DFT results

- tetragonal Pd3Au5 (space group P4mm): LDA (remark: doubtful: it includes the strain energy of another functional's geometry) ΔE_f 0.0 eV atom⁻¹
- rhombohedral GdBN2 (space group R-3c): PBE+U ΔE_f -1.6 eV atom⁻¹
- InGaO2 (space group P-6m2): PBE+D3(BJ) ΔE_f -1.3 eV atom⁻¹
- monoclinic Sc2GaAl3N6 (space group Cm): MACE-MPA-0+D3(BJ) (machine-learned potential) ΔE_f -1.4 eV atom⁻¹
- L12 Cu3Au: PBE ΔE_f -0.1 eV atom⁻¹ [experiment: formation enthalpy -0.07372 eV/atom (quoted from Orr)]
- trigonal Ga5Al3N8 (space group P3m1): PBE ΔE_f -0.8 eV atom⁻¹
- trigonal GeIn2Sb2Te7 (space group P3m1): PET-MAD-S 1.6 (machine-learned potential) (remark: doubtful: it includes the strain energy of another functional's geometry) ΔE_f -0.2 eV atom⁻¹
- cubic BaLaRu2O6 (space group Fm-3m): SevenNet-l3i5 (machine-learned potential) ΔE_f -1.8 eV atom⁻¹
- spinel Y2CdSe4 (space group Fd-3m): MACE-MPA-0 (machine-learned potential) ΔE_f -1.5 eV atom⁻¹
- trigonal InAlPSb (space group P3m1): LAK (remark: doubtful: it includes the strain energy of another functional's geometry) ΔE_f -0.3 eV atom⁻¹
- tetragonal Li6SiWS8 (space group P-42m): PBEsol ΔE_f -1.0 eV atom⁻¹
- AuPdPtSn (space group F-43m): MACE-MPA-0 (machine-learned potential) ΔE_f -0.2 eV atom⁻¹
- monoclinic Pt4GeSi3 (space group P21): PET-OMat-S (machine-learned potential) ΔE_f -0.6 eV atom⁻¹
- rhombohedral BiRuFe2O6 (space group R3): PBE (remark: not the ground state) ΔE_f -1.1 eV atom⁻¹
- Sc5GaN6 (space group C2/m): PBEsol ΔE_f -1.7 eV atom⁻¹
- orthorhombic In2Al2PSb3 (space group Pmm2): PBEsol ΔE_f -0.1 eV atom⁻¹
- MgNiPCl (space group I-4m2): LDA (remark: doubtful: it includes the strain energy of another functional's geometry) ΔE_f -0.5 eV atom⁻¹
- rhombohedral Li6WO6 (space group R-3): PBE ΔE_f -2.1 eV atom⁻¹
- Ga5InAsSb5 (space group Pmm2): PET-OMat-S (machine-learned potential) ΔE_f -0.2 eV atom⁻¹
- Th2Ga (space group I4/mcm): PET-MAD-S 1.6 (machine-learned potential) ΔE_f -0.5 eV atom⁻¹
- cubic AgAu2Pt (space group F-43m): PET-MAD-S 1.6 (machine-learned potential) ΔE_f 0.1 eV atom⁻¹
- trigonal VGe2Sb (space group P3m1): rev-vdW-DF2 ΔE_f 0.3 eV atom⁻¹
- orthorhombic Co2Ti2NiCuAl6 (space group Pmm2): PBEsol ΔE_f -0.4 eV atom⁻¹
- monoclinic Ga3AlPBi3 (space group Cm): AM05 ΔE_f 0.0 eV atom⁻¹
- In2NSb (space group R3m): LDA ΔE_f 0.2 eV atom⁻¹
- rhombohedral InGaAl2Se6 (space group R3): PBE (remark: doubtful: it includes the strain energy of another functional's geometry) ΔE_f -0.6 eV atom⁻¹
- cubic bismuth monoselenide (BiSe) (space group F-43m): PBE+D3(BJ) ΔE_f 0.1 eV atom⁻¹ [experiment: BiSe (P-3m1): formation enthalpy -46.1 kJ/mol, or -0.2389 eV/atom (298.15 K)]
- rhombohedral YSc3As4 (space group R-3m): PBEsol ΔE_f -1.4 eV atom⁻¹
- ScLiSn (space group F-43m): PBEsol ΔE_f -0.4 eV atom⁻¹
- Pb3HfSn2S9 (space group Cmmm): PBE (remark: doubtful: it includes the strain energy of another functional's geometry) ΔE_f -0.4 eV atom⁻¹
- trigonal Ru2Ni5Ge2Si2 (space group P3m1): LDA (remark: doubtful: it includes the strain energy of another functional's geometry) ΔE_f -0.3 eV atom⁻¹
- rhombohedral PtCoO2 (space group R-3m): PBE (remark: doubtful: it includes the strain energy of another functional's geometry) ΔE_f -0.8 eV atom⁻¹